- Ba3AlGe3 (Imm2): DFT (r2SCAN) (remark: metallic, and in good metals electrons carry most of the heat) ratio of bulk to shear moduli (K/G) 1.54, speed of longitudinal sound waves 3.71 km/s, vt 2.19 km/s, average sound velocity 2.43 km/s, Debye temperature (ΘD) 230 K, minimum lattice contribution to the thermal conductivity 0.45 W/m·K
- La6RuRh2Pd (R3): DFT (r2SCAN) Re εr at 633 nm wavelength 2.4, imaginary permittivity ε″ at 633 nm 19
- CrO3 (chromium trioxide) (#62): r2SCAN+rVV10 mean atomic volume 14 Å³ per atom; vs experiment: CrO3 (Ama2): volume = 14.71 Å³/atom (diffraction)
- C9H14F5PSe (P-1): r2SCAN+rVV10 mean atomic volume 10 Å³ per atom
- Eu2TeI2 (#166): r2SCAN+rVV10 mean atomic volume 40 Å³ per atom
- VCrGeC (P-3m1): DFT (r2SCAN) rigidity modulus 102 GPa, Young's modulus E 255 GPa, Poisson's ratio σ 0.25, density ρ 6.55 g/cm³, modulus of hydrostatic compression 171 GPa, universal anisotropy index A^U 0.03
- TaNTe (#166): r2SCAN+rVV10 Fermi-level density of states g(EF) in the presence of SOC 0.27 per eV per atom
- GaAlSn (P21/m): DFT (r2SCAN) R(450 nm) 87 %, R(550 nm) 87 %, R(633 nm) 86 %, R(650 nm) 86 %